According to PBEsol, Pd6SiSb2 (space group P-62m) has a volume of 16 Å³/atom.

At the PBEsol level, MgSc2Au2 (space group P4/mbm, no. 127) shows a volume of 20 Å³/atom.

At the r2SCAN+SOC level, Ti3VMoC5 (space group Cm) shows a volume of 10 Å³/atom.

At the r²SCAN level, Co2ZrTi2Ge4 (space group C2/m, no. 12) shows a volume of 15 Å³/atom.

According to HSE06, CaMg3F8 (space group Immm, no. 71) has a volume of 12 Å³/atom.

At the r²SCAN level, MgHgZnTe3 (space group Imm2, no. 44) shows a volume of 33 Å³/atom.

At the PBEsol level, InGa3Al4Sb4As4 (space group P1) shows a volume of 26 Å³/atom.

At the r²SCAN level, LaYNiCu (space group F-43m, no. 216) shows a volume of 22 Å³/atom.

According to PBEsol, MnAu3 (space group P6_3/mmc, no. 194) (remark: not the ground state) has a volume of 16 Å³/atom.

At the r²SCAN level, Ga3BN3P (space group P3m1, no. 156) shows a volume of 12 Å³/atom.

At the PBEsol level, Rb2K2AuBr2Cl (space group P2/m, no. 10) shows a volume of 37 Å³/atom.

According to PBEsol, Cs3La3TeS5 (space group Cm, no. 8) has a volume of 33 Å³/atom.

According to PET-MAD-S 1.6 (machine-learned potential), Sr4Cu3Pd (space group Pm, no. 6) has a volume of 32 Å³/atom.

At the r²SCAN level, BaCaAg2SeTeF2 (space group Imm2, no. 44) shows a volume of 22 Å³/atom.

According to r²SCAN, Ag6Ga4Al2Se9S3 (space group P1, no. 1) has a volume of 24 Å³/atom.

According to PET-MAD-S 1.6+D3(BJ) (machine-learned potential), TeO3 (space group C2/m, no. 12) has a volume of 14 Å³/atom. Experiment gives TeO3 (R-3c) a volume of 11.27 Å³/atom (diffraction).

According to PBEsol, CsPdCl3 (space group Ibam, no. 72) has a volume of 31 Å³/atom.

According to r²SCAN, ZnTa2N4 (space group Fd-3m, no. 227) has a volume of 12 Å³/atom.

According to PBEsol, HfZrMoO6 (space group Cm, no. 8) has a volume of 11 Å³/atom.

At the PBEsol level, A15 V3Si (space group Pm-3n) shows a volume of 13 Å³/atom. Measurements on it find a volume of 13.30 Å³/atom (diffraction).

At the r²SCAN level, InAlGaP3 (space group Cm, no. 8) shows a volume of 22 Å³/atom.

According to PET-OMat-S (machine-learned potential), Sr3Au2Sn (space group P4/mmm, no. 123) has a volume of 30 Å³/atom.

According to r2SCAN+D3(BJ), Hf3TaS2Se6 (space group P2/m, no. 10) has a volume of 24 Å³/atom.

At the PBEsol level, Pb3CdSnS5 (space group R3m, no. 160) shows a volume of 24 Å³/atom.

At the r2SCAN+D3(BJ)-ATM level, NbWMoSe6 (space group Cm, no. 8) shows a volume of 21 Å³/atom.

At the r²SCAN level, KErTe2 (space group R-3m, no. 166) shows a volume of 36 Å³/atom. Experiment gives KErTe2 (R-3m) a volume of 34.06 Å³/atom (diffraction).

According to LDA, HgS (space group C2) has a volume of 21 Å³/atom. When HgS (F-43m) is measured, the volume is 25.05 Å³/atom (diffraction).

According to PET-OMat-S (machine-learned potential), Ti2GaN (space group P6_3/mmc, no. 194) has a volume of 13 Å³/atom.

According to PBEsol, ordered SrAl0.5In0.5 (space group Cm, no. 8) has a volume of 38 Å³/atom.

At the HSE06 level, hexagonal La2O3 (space group P-3m1, no. 164) shows a volume of 16 Å³/atom. In the lab, La2O3 (Ia-3) shows a volume of 18.62 Å³/atom (diffraction).

At the PBEsol level, Ti3SnO (space group Cmcm, no. 63) shows a volume of 15 Å³/atom.

According to MACE-MPA-0 (machine-learned potential), MnCoGe (space group P-62m, no. 189) has a volume of 13 Å³/atom.